Simulation summary

orthorhombic PdNO2Cl6 (Cmmm), at 1.5 GPa by r2SCAN+D3(BJ) → net spin moment 0.10 μB per atom
SrRuO3 (I4/mcm), -1% biaxial strain in the (110) plane by r2SCAN meta-GGA → net spin moment 0.40 μB per atom; vs observed: unstrained SrRuO3 (orthorhombic perovskite, Pnma): saturation moment per atom 0.32 μB (single crystal, magnetization)
cubic intermetallic MoMn2Al (Fm-3m), -3% equibiaxial strain in (001) by r2SCAN meta-GGA (remark: doubtful) → net spin moment 1.33 μB per atom
orthorhombic Hf2CrN3 (hafnium chromium nitride) (Immm), -1.5% equibiaxial strain in (001) by r2SCAN+rVV10 → net spin moment 0.43 μB per atom